According to GGA-PBE, Sr2ZrPbO6 (P4mm) has a theoretical density of 6.178 g/cc, a nearest-neighbor distance averaged over all atoms of 2.201 Å, a lattice parameter along the a axis of 4.204 Å, a cell length c of 8.664 Å and an average Pb-site bond length (6 nearest neighbors) of 2.168 Å.

At the GGA-PBEsol level, TaSbO5 (Pmma) (at 8 GPa) shows a theoretical density of 6.852 g/cc, a nearest-neighbor distance averaged over all atoms of 1.912 Å and an average Sb-site bond length (6 nearest neighbors) of 1.958 Å.

According to GGA-PBEsol, spinel Co2TiO4 (No. 227) has a theoretical density of 5.324 g/cc, a nearest-neighbor distance averaged over all atoms of 1.898 Å, a lattice parameter along the a axis of 8.307 Å and an average Co-site bond length (6 nearest neighbors) of 2.056 Å. Measurements on it find a density of 5.1 g/cm³ (cubic, 298 K) and a = 8.42 Å (spinel).

At the GGA-PBE level, H2NbBiO6 (No. 148) shows a theoretical density of 6.763 g/cc, a nearest-neighbor distance averaged over all atoms of 1.574 Å, a lattice parameter along the a axis of 4.782 Å, a cell length c of 14.88 Å and an average H-site bond length (3 nearest neighbors) of 1.446 Å.

According to GGA-PBE, GdPd2P2 (No. 139) has a theoretical density of 8.497 g/cc, a nearest-neighbor distance averaged over all atoms of 2.502 Å, a lattice parameter along the a axis of 4.124 Å, a cell length c of 9.929 Å and an average Gd-site bond length (16 nearest neighbors) of 3.173 Å. When GdPd2P2 (I4/mmm) is measured, a = 4.081, c = 9.858 Å (ThCr2Si2 type, X-ray powder diffraction).

According to GGA-PBEsol, ScNbGe2Te2 (No. 99) has a theoretical density of 7.373 g/cc, a nearest-neighbor distance averaged over all atoms of 2.803 Å, a lattice parameter along the a axis of 3.798 Å, a cell length c of 8.407 Å and an average Nb-site bond length (9 nearest neighbors) of 2.870 Å.

At the GGA-PBE level, MgSnZn4O6 (P3m1) shows a theoretical density of 5.197 g/cc, a nearest-neighbor distance averaged over all atoms of 2.025 Å, a lattice parameter along the a axis of 3.324 Å, a cell length c of 16.72 Å and an average Sn-site bond length (4 nearest neighbors) of 2.343 Å.

According to GGA-PBEsol, Ga2AlInAsBi3 (No. 8) has a theoretical density of 6.637 g/cc, a nearest-neighbor distance averaged over all atoms of 2.630 Å, a lattice parameter along the a axis of 14.76 Å, a lattice constant b of 4.406 Å, a cell length c of 7.679 Å and an angle β between the conventional lattice vectors a and c of 99.89 degrees.

According to GGA-PBEsol, simple cubic Bi (Pm-3m) has a theoretical density of 10.37 g/cc, a nearest-neighbor distance averaged over all atoms of 3.223 Å, a lattice parameter along the a axis of 3.223 Å and an average Bi-site bond length (6 nearest neighbors) of 3.223 Å. As measured, Bi (native bismuth, R-3m) has a density of 9.8 g/cm³.

At the GGA-PBE level, monoclinic HfO2 (No. 14) shows a theoretical density of 9.847 g/cc, a nearest-neighbor distance averaged over all atoms of 2.094 Å, a lattice parameter along the a axis of 5.167 Å, a lattice constant b of 5.217 Å, a cell length c of 5.343 Å and an angle β between the conventional lattice vectors a and c of 99.73 degrees. Measurements on HfO2 (P21/c) find a density of 10.108 g/cm³ (monoclinic, baddeleyite type, 298 K, X-ray density) and a = 5.117, b = 5.175, c = 5.291 Å (on the paper's own axes).

According to GGA-PBEsol, SnVGe2 (No. 115) has a theoretical density of 5.163 g/cc, a nearest-neighbor distance averaged over all atoms of 2.488 Å, a lattice parameter along the a axis of 4.225 Å, a cell length c of 5.675 Å and an average V-site bond length (4 nearest neighbors) of 2.423 Å.

According to PBE+D3(BJ), AuSbPBr (No. 156) has a theoretical density of 7.040 g/cc, a nearest-neighbor distance averaged over all atoms of 2.499 Å, a lattice parameter along the a axis of 3.638 Å, a cell length c of 17.68 Å and a mean first-shell distance ⟨R⟩ for the Br site of 2.739 Å.